Simulation summary

Pb5SnS6 (space group P2/m, #10), at 3 GPa / r2SCAN / a 7.174 Å / b 4.141 Å / lattice parameter c 10.14 Å / crystallographic density Dx 7.424 g/cc / ⟨dNN⟩ 2.912 Å / minimum first-shell coordination distance d_min of S 2.884 Å
tetragonal strontium titanate, +1.5% biaxial strain in the (110) plane / HSE06 / a 5.526 Å / lattice parameter c 7.917 Å / crystallographic density Dx 5.042 g/cc / ⟨dNN⟩ 2.106 Å / minimum first-shell coordination distance d_min of O 1.932 Å / largest O–ligand distance in the first coordination shell 1.979 Å; vs lab value: unstrained SrTiO3 (Pm-3m): density = 5.1 g/cm³ (synthetic, specific gravity); unstrained SrTiO3 (tetragonal, I4/mcm): a = 5.51, c = 7.798 Å (below 105 K)
MgZn2Cl6 (space group C2/m, #12) / r2SCAN+rVV10 / a 15.52 Å / b 3.565 Å / lattice parameter c 7.131 Å / crystallographic density Dx 3.181 g/cc / ⟨dNN⟩ 2.458 Å / lattice angle β of the conventional cell 103.3 °
AgH2OCl (space group Pmma), -2% biaxial strain in the (001) plane / r2SCAN / a 6.052 Å / b 3.991 Å / lattice parameter c 5.655 Å / crystallographic density Dx 3.922 g/cc / ⟨dNN⟩ 1.535 Å / minimum first-shell coordination distance d_min of Cl 2.239 Å
V2MoSn (space group Ama2), +1.5% biaxial strain in the (010) plane / r2SCAN / a 5.055 Å / b 6.940 Å / lattice parameter c 7.191 Å / crystallographic density Dx 8.334 g/cc / ⟨dNN⟩ 2.551 Å / minimum first-shell coordination distance d_min of Sn 2.754 Å
CoPt4 (space group I4/mmm, #139), -1.6% biaxial strain in the (001) plane / PBEsol / a 2.677 Å / lattice parameter c 19.54 Å / crystallographic density Dx 19.90 g/cc / ⟨dNN⟩ 2.630 Å / minimum first-shell coordination distance d_min of Co 2.599 Å / largest Co–ligand distance in the first coordination shell 2.677 Å
Ba2Mg6Si2Ge (space group Amm2) / r2SCAN / a 4.609 Å / b 14.66 Å / lattice parameter c 8.465 Å / crystallographic density Dx 3.190 g/cc / ⟨dNN⟩ 2.873 Å
In5GaSb6 (space group C222), +3% biaxial strain in the (010) plane / r2SCAN / a 6.681 Å / b 18.84 Å / lattice parameter c 6.685 Å / crystallographic density Dx 5.424 g/cc / ⟨dNN⟩ 2.799 Å / minimum first-shell coordination distance d_min of Sb 2.717 Å
Nb2TaSiGe5 (space group C2, #5), +2.4% biaxial strain in the (001) plane / r2SCAN / a 5.065 Å / b 8.770 Å / lattice parameter c 6.681 Å / crystallographic density Dx 8.483 g/cc / ⟨dNN⟩ 2.636 Å / minimum first-shell coordination distance d_min of Nb 2.642 Å
Cs2Cu2ZrTe4 (space group P2, #3), C222 order with 50% unlike pairs / r2SCAN / a 6.258 Å / b 6.325 Å / lattice parameter c 8.470 Å / crystallographic density Dx 5.300 g/cc / ⟨dNN⟩ 2.947 Å
TiCr2 (space group Fd-3m, #227) / r2SCAN / a 6.808 Å / crystallographic density Dx 6.394 g/cc / ⟨dNN⟩ 2.545 Å / minimum first-shell coordination distance d_min of Ti 2.822 Å / largest Ti–ligand distance in the first coordination shell 2.948 Å; vs lab value: a = 6.918 Å (α, C15, MgCu2 type, Cr-rich side of homogeneity range)
Ga5Al3TeSe7 (space group P3m1, #156), -1.5% biaxial strain in the (0001) plane / HSE06+D3 / a 3.736 Å / lattice parameter c 33.49 Å / crystallographic density Dx 4.554 g/cc / ⟨dNN⟩ 2.456 Å / minimum first-shell coordination distance d_min of Te 2.581 Å / largest Te–ligand distance in the first coordination shell 2.581 Å
TaMn3Pd12 (space group P4/mmm, #123) / r2SCAN / a 3.920 Å / lattice parameter c 15.63 Å / crystallographic density Dx 11.22 g/cc / ⟨dNN⟩ 2.745 Å
UO2Br (space group Cmcm, #63), +0.8% uniaxial strain along [100] / rVV10 / a 4.202 Å / b 20.14 Å / lattice parameter c 4.020 Å / crystallographic density Dx 6.831 g/cc / ⟨dNN⟩ 2.343 Å / minimum first-shell coordination distance d_min of Br 2.981 Å; vs lab value: UO2Br (Cmcm): a = 4.106, b = 20.2, c = 3.98 Å (diffraction, on the paper's own axes)
Sc2In3AlN6 (space group P3m1, #156) / r2SCAN / a 3.196 Å / lattice parameter c 15.65 Å / crystallographic density Dx 6.539 g/cc / ⟨dNN⟩ 2.236 Å
MgCd3SeSTe2 (space group Cm, #8) / HSE06 / a 14.63 Å / b 4.415 Å / lattice parameter c 7.646 Å / crystallographic density Dx 4.978 g/cc / ⟨dNN⟩ 2.635 Å / lattice angle β of the conventional cell 100.6 °
La2Hf2O5Se2 (space group I4/mmm, #139), -1.5% biaxial strain in the (001) plane / r2SCAN / a 3.990 Å / lattice parameter c 25.19 Å / crystallographic density Dx 7.227 g/cc / ⟨dNN⟩ 2.294 Å / minimum first-shell coordination distance d_min of Hf 1.928 Å / largest Hf–ligand distance in the first coordination shell 2.066 Å
Ba2TlPCl2 (space group P-6m2, #187) / r2SCAN / a 4.498 Å / lattice parameter c 11.94 Å / crystallographic density Dx 4.613 g/cc / ⟨dNN⟩ 3.214 Å / minimum first-shell coordination distance d_min of P 3.161 Å / largest P–ligand distance in the first coordination shell 3.161 Å
Ti5Ta (space group P-62m), -2.4% uniaxial strain along [0001] / r2SCAN / a 5.112 Å / lattice parameter c 4.587 Å / crystallographic density Dx 6.722 g/cc / ⟨dNN⟩ 2.855 Å / minimum first-shell coordination distance d_min of Ta 2.852 Å / largest Ta–ligand distance in the first coordination shell 2.952 Å
tin disulfide (SnS2) (space group Fd-3m, #227) / HSE06 / a 10.41 Å / crystallographic density Dx 4.301 g/cc / ⟨dNN⟩ 2.565 Å / minimum first-shell coordination distance d_min of S 2.565 Å / largest S–ligand distance in the first coordination shell 2.565 Å; vs lab value: SnS2 (α): density = 4.5 g/cm³
MnPd11 (space group Immm, #71), +1.6% biaxial strain in the (001) plane / PBEsol (remark: not the ground state) / a 3.927 Å / b 7.870 Å / lattice parameter c 11.33 Å / crystallographic density Dx 11.62 g/cc / ⟨dNN⟩ 2.699 Å / minimum first-shell coordination distance d_min of Pd 2.690 Å
YbPdAs (space group P-62m, #189) / r2SCAN (remark: doubtful: two programs disagree under PBEsol) / a 6.834 Å / lattice parameter c 4.191 Å / minimum first-shell coordination distance d_min of Pd 2.654 Å; vs lab value: a = 7.002, c = 3.914 Å (hexagonal ZrNiAl-type, 300 K, powder neutron diffraction)
Hg8SeTe7 (space group Pmm2, #25) / r2SCAN / a 4.623 Å / b 9.253 Å / lattice parameter c 13.03 Å / crystallographic density Dx 7.681 g/cc / ⟨dNN⟩ 2.807 Å / minimum first-shell coordination distance d_min of Te 2.826 Å
Sn5Pb4Si3 (space group P3m1, #156), at 2 GPa / r2SCAN / a 4.443 Å / lattice parameter c 22.25 Å / crystallographic density Dx 6.578 g/cc / ⟨dNN⟩ 2.683 Å / minimum first-shell coordination distance d_min of Pb 2.678 Å / largest Pb–ligand distance in the first coordination shell 2.952 Å
Ta5Cr2 (space group R-3m, #166), -1.5% biaxial strain in the (0001) plane / r2SCAN / a 4.460 Å / lattice parameter c 19.41 Å / crystallographic density Dx 15.02 g/cc / ⟨dNN⟩ 2.658 Å / minimum first-shell coordination distance d_min of Ta 2.627 Å / largest Ta–ligand distance in the first coordination shell 3.205 Å
nitrogen (N) (space group P-1, #2) / rev-vdW-DF2 / a 3.943 Å / b 3.946 Å / lattice parameter c 5.246 Å / crystallographic density Dx 1.140 g/cc / ⟨dNN⟩ 1.111 Å / minimum first-shell coordination distance d_min of N 1.111 Å; vs lab value: N2 (α (cubic), Pa-3): density = 1.0265 g/cm³ (low temperature)
CoNi3Ge2 (space group P4mm, #99) / r2SCAN / a 3.451 Å / lattice parameter c 6.013 Å / crystallographic density Dx 8.818 g/cc / ⟨dNN⟩ 2.311 Å / minimum first-shell coordination distance d_min of Co 2.282 Å / largest Co–ligand distance in the first coordination shell 2.735 Å
Pb4Sn2SeTe5 (space group P3m1, #156) / PBEsol / a 4.477 Å / lattice parameter c 21.95 Å / crystallographic density Dx 7.771 g/cc / ⟨dNN⟩ 3.144 Å
Si5Ge4Sn (space group Imm2, #44), at 4 GPa / HSE06 / a 3.921 Å / b 3.926 Å / lattice parameter c 27.82 Å / crystallographic density Dx 4.262 g/cc / ⟨dNN⟩ 2.385 Å / minimum first-shell coordination distance d_min of Ge 2.378 Å
bismuth tungstate (Bi2WO6) (space group C2/m, #12), -3% uniaxial strain along [010] / r2SCAN / a 16.44 Å / b 3.704 Å / lattice parameter c 8.353 Å / crystallographic density Dx 9.325 g/cc / ⟨dNN⟩ 2.044 Å / minimum first-shell coordination distance d_min of W 1.775 Å; vs lab value: unstrained Bi2WO6 (Pca21): density = 9.5 g/cm³
XeF3 (space group P2_1/c, #14) / HSE06+D3 / a 6.724 Å / b 7.418 Å / lattice parameter c 6.388 Å / crystallographic density Dx 3.928 g/cc / ⟨dNN⟩ 1.967 Å / lattice angle β of the conventional cell 92.31 °
Mn3Si4 (space group I4/mmm), spins ferromagnetic / PBEsol / a 2.874 Å / lattice parameter c 18.41 Å / crystallographic density Dx 6.055 g/cc / ⟨dNN⟩ 2.362 Å